Simulation summary

Formula & Space group & Case & Theory & Remark & Mean atomic volume [Å³/atom] & lab value \\
\hline
K₂InBiI₆ & #146 & - & DFT (r2SCAN) & - & 47.4 & - \\
Ni₇Ir & #123 & - & SevenNet-0 (machine-learned potential) & - & 11.4 & - \\
CaPS3 & R-3 & +4.5% uniaxial strain along [1-100] & HSE06+D3 & - & 24.9 & - \\
CuAg₂NbS₃Te & #9 & - & PET-MAD-S 1.6 (machine-learned potential) & - & 26.3 & - \\
Mg₃LaSc₂ & #123 & - & DFT (r2SCAN) & - & 25.8 & - \\
Sr₄As₂ClBr & #2 & at 3 GPa & DFT (PBEsol) & - & 28.4 & - \\
Ni8B3C & P422 & - & hybrid DFT (HSE06) & - & 8.5 & - \\
TaZrAl4 & F-43m & - & SCAN & - & 16.4 & - \\
NbPdSi & #62 & +1% biaxial strain in the (001) plane & HSE12 & - & 15.0 & - \\
VRe₈ & #139 & - & HSE03 & - & 14.5 & - \\
SrNi₂Ga₂ & #139 & - & hybrid DFT (HSE06) & doubtful: it relaxed to a cell whose proportions differ from the given one's by over 8% & 18.5 & - \\
C₁₄H₈N₂Se₃ & #29 & - & HSE06+D3 & - & 12.5 & volume = 12.67 Å³/atom (296 K, diffraction) \\
PbCd₃S₄ & #9 & - & DFT (PBEsol) & - & 25.6 & - \\
PtAg & R-3m & - & DFT (PBEsol) & - & 15.6 & - \\
RbLiTiF₆ & #149 & - & vdW-DF-C09 & - & 15.8 & - \\
TlSe-type InGaSe₂ & - & +0.8% uniaxial strain along [110] & DFT (LDA) & - & 23.9 & - \\